Computed values

Ni5Si2 (P2/m); HSE06; D(E) averaged from about 0.4 eV below to about 0.4 eV above E_F: 0.315 states/eV per atom
modified spinel Zn2SiO4; PBEsol; E_f: -2.03 eV atom⁻¹ [observed: Zn2SiO4 (R-3): formation enthalpy = -1643 kJ/mol (298 K, Kubaschewski's thermochemical tables)]
Ag3AsS4 (100) (Pmn2_1), 15.5 Å film; LDA; E_vac − E_CBM: 4.99 eV
RbKSe5 (Cm), neutral selenium vacancy (V_{Se}) (5-fold site), 28-atom cell, from the pure elements; PBEsol; formation energy: 0.60 eV
Cu2Sb-type MnAlGe (P4/nmm), Fe substituting for Al, 1 in 8; HSEsol; D(E) averaged from about 0.4 eV below to about 0.4 eV above E_F: 0.327 states/eV per atom; spin polarisation near the Fermi level: -30.77 %; net spin magnetic moment per cell: 29.07 μB; largest atomic spin magnetic moment: 3.521 μB
Rb2LiMnH6 (P-3m1); HSE06; largest atomic spin magnetic moment: 1.764 μB
In2Ga2SnO8 (C2/m), neutral oxygen vacancy (V_{O}) (next to 1 In and 2 Sn), 39-atom cell, from the pure elements; LDA (remark: doubtful: it includes the strain energy of another functional's geometry); formation energy: 4.29 eV
ordered GeS0.375Se0.375Te0.25 (Cm); MS1; effective mass of electrons: 0.25 mₑ
Ba3Os2RuRh3P6 (F222); HSE06; E_f: -1.09 eV atom⁻¹
YSc4Ir5 (P4/mmm); SevenNet-l3i5 (machine-learned potential); elastic constant C44: 59.07 GPa; isotropic Poisson ratio (VRH): 0.401; longitudinal acoustic velocity (polycrystalline average): 4.139 km s⁻¹; polycrystalline transverse sound velocity: 1.685 km s⁻¹; elastic-constant Debye temperature T_D: 218.4 K
VRh2Ga (P4/mmm), neutral vanadium antisite on the gallium site, 32-atom cell; r²SCAN; mean outward displacement of first-shell atoms from the defect site: -0.021 Å; maximum host-atom displacement: 0.027 Å
Ga6P4SbAs (C222), neutral phosphorus antisite on the gallium site (P_{Ga}) (next to 4 P), 48-atom cell; HSE06; mean outward displacement of first-shell atoms from the defect site: 0.050 Å; maximum host-atom displacement: 0.104 Å
Sc2Rh4ZnSn (R-3m), (10-10) surface, 5.1 Å film; HSE06; calculated VBM–CBM gap: 0.00 eV
FePd2Ni5 (I4/mmm); EAM (force field); compression modulus: 148 GPa
Ge3Bi10Se2Te21 (P3), close pair; r2SCAN+rVV10; d_min(Se–Se): 4.569 Å
tetragonal SrMoO4, hydrogen at the oxygen position (H_{O}), 6.25% H; r2SCAN+D3(BJ)-ATM (remark: doubtful: differences from other cells or methods may come from unequal k-meshes, smearings or other settings); largest atomic spin magnetic moment: 0.448 μB
ZrPtSSe3, indium at the zirconium position (In_{Zr}) in a sheet, 1 in 6; BLYP; calculated width of the largest electronic gap close to E_F: 0.707 eV; calculated highest occupied to lowest unoccupied eigenvalue gap: 0.000 eV
Sn2PtSe4S2 (C2/m); GW (G0W0 from r2SCAN); calculated VBM–CBM gap: 1.50 eV
L12 Pt3Sn (311), 7.2 Å film; vdW-DF2; workfunction: 5.27 eV
HfTeSe4 (C2/m), sheet, 1 layer; r²SCAN; valence band maximum below the vacuum level: 5.80 eV
ZrCrAlC (P-6m2), neutral aluminum vacancy (V_{Al}) (18-fold site), 32-atom cell; PBEsol; D(E) averaged from about 0.4 eV below to about 0.4 eV above E_F: 0.761 states/eV per atom; spin polarisation near the Fermi level: 8.16 %; net spin magnetic moment per cell: 8.318 μB; largest atomic spin magnetic moment: 1.095 μB
CoIrGeSi3 (Cm); HSE06; volume: 14.2 Å3/atom
Ba2Pt6BGe (R-3m), S substituting for B, 1 in 4; MACE-MPA-0 (machine-learned potential) (remark: doubtful); substitution energy: 0.39 eV
PtCd3Ag (Cm); SOGGA (remark: doubtful: it includes the strain energy of another functional's geometry); ΔE_mix vs. I4/m PtAg4 and I4/m PtCd4: -49.36 meV/atom